DFT results

delafossite GaCuO$_2$ was studied in DFT (r2SCAN), where its computed smallest direct gap equals 2.193 eV. In experiments on GaCuO2 (Pna21), the band gap is 1.47 eV (powder, diffuse reflectance absorption edge).